Hf3SnO8 (space group P2), carriers: holes by HSE06 hybrid DFT -> HSE06 hole effective mass along the lightest direction 2.20 m₀, maximum effective mass of holes over all directions with the HSE06 hybrid functional 5.69 m₀, assured DOS mass md* for holes from HSE06 3.55 m₀, p-type Fermi surface complexity factor calculated with the HSE06 hybrid functional 2.1, assured hole complexity factor calculated with the HSE06 hybrid functional 1.3, smallest HSE06-calculated vertical energy distance from the hole band to the next band near the VB edge 0.02 eV
Sr3CdO4 (space group Cmmm), (010) surface by r2SCAN meta-GGA -> surface formation energy 0.62 J/m2
Sr3Fe2O5 (space group Immm, #71) by HSE06 hybrid DFT -> HSE06 maximum zone-center phonon frequency without the non-analytical term correction 576 1/cm
α-MnSe by HSE06 hybrid DFT -> theoretical minimum direct band gap 3.06 eV, theoretical Eg^SOC 2.25 eV [measured: band gap 2.5 eV (NaCl type); MnSe (F-43m): band gap 3.4 eV (film)]
LaTaON2 (space group Fmmm), start: r²SCAN by G0W0@r²SCAN -> smallest vertical quasi-particle gap at the G₀W₀ level with an r²SCAN reference 1.63 eV, direct QP gap minus fundamental QP gap (G_0W_0 from r2SCAN) 0.05 eV [measured: LaTaON2 (alloy, Imma): band gap 2.0 eV (optical measurement)]
As2TeSe2 (space group C2/m, #12) by rev-vdW-DF2 -> density ρ 5.63 g cm⁻³, signed distance to the hull of all other phases (positive above) 1 meV/atom
Mg30ZnSnO32 (space group P4/mmm, #123), temperature: 300, mass of: Zn, mass: 24.3 by Boltzmann equation in r²SCAN+U, with Zn's mass set to 24.3 -> 4ph share of the total scattering rate of heat-carrying phonons at room temperature (r2SCAN+U phonon BTE, mass substitution on one element) 4.3 %, mean free path Λ50 at which the normalised cumulative κ_lat reaches 0.5 (r²SCAN+U BTE, one element's mass modified, T = 300 K) 65.0 nm, r²SCAN+U phonon BTE thermal conductivity in the a direction at room temperature with a modified mass for one atomic species 10.07 W/m-K, b-axis lattice thermal conductivity κl at room temperature from Boltzmann transport theory in r2SCAN+U, with one element assigned a different mass 10.07 W/m-K, κL along c at room temperature (r2SCAN+U BTE, modified mass for one element) 10.88 W/m-K
Cu6Zn2Ge (space group Cmcm), (010) surface by r2SCAN meta-GGA -> surface formation energy 1.05 J/m2
LiInMo2O8 (space group C2/c, #15) by r2SCAN meta-GGA -> density ρ 5.35 g cm⁻³, signed distance to the hull of all other phases (positive above) -5 meV/atom, E_coh per atom 5.29 eV atom⁻¹ [measured: LiInMo2O8 (phase not stated): density 4.21 g/cm³ (single crystal)]
YCuIn2 (space group Cmcm, #63) by r²SCAN+rVV10 -> bulk modulus B0 82 GPa
GdMgSn (space group I4/mmm, #139), (110) slab by r2SCAN meta-GGA -> surface formation energy 0.98 J/m2
PtSbTe (space group P213, #198) by G0W0@r²SCAN -> hot-electron lifetime at 2 eV (G0W0) 6.4 fs, λ_IMFP of electrons at an energy of 2 eV (G0W0) 2.2 nm, λ_IMFP of electrons at an energy of 5 eV (G0W0) 1.4 nm, hot-hole lifetime at 2 eV (G0W0) 12.8 fs, G0W0 hole inelastic mean free path at 2 eV 3.8 nm
CuGa3P2Se2 (space group P-4m2, #115) by r²SCAN+rVV10 -> E_f -0.53 eV atom⁻¹
CaTiGeO5 (space group C2/c, #15) by Boltzmann equation in r²SCAN -> coherence fraction κC/(κP + κC) at room temperature from r2SCAN BTE calculations 35.53 %, r2SCAN Boltzmann-transport lattice thermal conductivity anisotropy (highest/lowest direction) at room temperature 1.37, r2SCAN BTE phonon thermal conductivity κph in the direction of poorest heat conduction at room temperature 2.19 W/m-K, average phonon broadening relative to mode frequency at room temperature from the BTE with the r2SCAN functional 6.13 %, direction-averaged lattice contribution to the thermal conductivity at room temperature from Boltzmann transport theory at the r2SCAN level 2.66 W/m-K
NbTe4 (space group P4/ncc, #130) by r²SCAN+rVV10 -> density ρ 6.75 g cm⁻³, signed distance to the hull of all other phases (positive above) -28 meV/atom, E_coh per atom 3.74 eV atom⁻¹, DOS at EF 0.15 per eV per atom
Ba2CrNbO6 (space group R-3m, #166), temperature: 300 by r2SCAN meta-GGA (remark: without scattering by spins) -> lattice contribution to the thermal conductivity at room temperature, maximized over direction (Boltzmann equation, r2SCAN functional) 3.97 W/m-K, isotropic average of the lattice thermal conductivity tensor at room temperature without isotopic disorder (phonon Boltzmann equation, r2SCAN meta-GGA) 3.84 W/m-K, a-axis lattice thermal conductivity at room temperature (r2SCAN, phonon BTE) 3.75 W/m-K, κ_lat,b (300 K, BTE, r2SCAN) 3.75 W/m-K, r2SCAN BTE lattice thermal conductivity along c at room temperature 3.97 W/m-K
AgBS2 (space group I-42d) by r2SCAN meta-GGA -> lattice contribution to the thermal conductivity at room temperature, maximized over direction (Boltzmann equation, r2SCAN functional) 2.92 W/m-K
SbSiTe3 (space group R-3, #148) by r²SCAN+rVV10 -> lowest Grüneisen coefficient of Brillouin-zone-centre vibrations with frequencies exceeding 50 cm⁻¹ 0.07, Grüneisen constant of the highest-wavenumber vibration at the Brillouin zone centre 0.15, pressure-induced shift rate of the highest-frequency Raman peak 3.38 cm⁻¹ per GPa, dω/dP of the highest-frequency Γ-point mode 3.38 cm⁻¹ per GPa, highest Γ-point phonon frequency without LO–TO splitting 498 1/cm, bulk modulus B under hydrostatic conditions 22 GPa
Sm2S3 (space group Pnma, #62) by a photodiode's simulation (drift-diffusion, with HSE06's gap and AMSET on r²SCAN's bands) -> photodiode 3 dB bandwidth 3.70 GHz, product of 3 dB bandwidth and QE 3.70 GHz, saturation current density J_sat 318.5 A/cm², quantum efficiency η at λ = 355 nm 100 %
ZrWO4 (space group I41/amd, #141) by HSE06, on the structure from r²SCAN+U, of the electrons alone, at long wavelengths -> double refraction 0.017, refractive index 2.328
KCuHfSe3 (space group Cmcm) by r2SCAN meta-GGA -> net spin moment 0.00 μ_B/atom
wolframite-type MgWO4 (space group P2/c) by r2SCAN meta-GGA -> lattice contribution to the thermal conductivity at room temperature, maximized over direction (Boltzmann equation, r2SCAN functional) 10.28 W/m-K
HfZr5N3 (space group Cmmm, #65) by linear response in r²SCAN -> λep 0.42
HfZrSb (space group Pnma), (101) surface by r2SCAN meta-GGA -> surface formation energy 1.40 J/m2
La3Pd4Zn7 (space group Immm, #71) by r2SCAN meta-GGA -> bulk modulus B0 89 GPa
SrCa2Ga4 (space group Immm, #71) by r2SCAN meta-GGA -> density ρ 4.06 g cm⁻³, signed distance to the hull of all other phases (positive above) 12 meV/atom, E_coh per atom 3.02 eV atom⁻¹, DOS at EF 0.54 per eV per atom
Cu6MnTaSe8 (space group F-43m, #216) by r2SCAN meta-GGA -> E_f -0.48 eV atom⁻¹
Hg2SnSiP4 (space group I-4), (112) surface by r2SCAN meta-GGA -> surface formation energy 0.69 J/m2
NaAg3O2 (space group Ibam, #72) by evGW0 from r²SCAN -> evGW0 direct band gap 2.09 eV
Sc2SnTe4 (space group Pnma, #62), (102) slab by r2SCAN meta-GGA -> surface formation energy 0.38 J/m2
Pr3Hg8 (space group R-3m, #166), (01-18) slab by r2SCAN meta-GGA -> surface formation energy 0.73 J/m2
HfTiW4 (space group F-43m) by r2SCAN meta-GGA -> E_f -0.06 eV atom⁻¹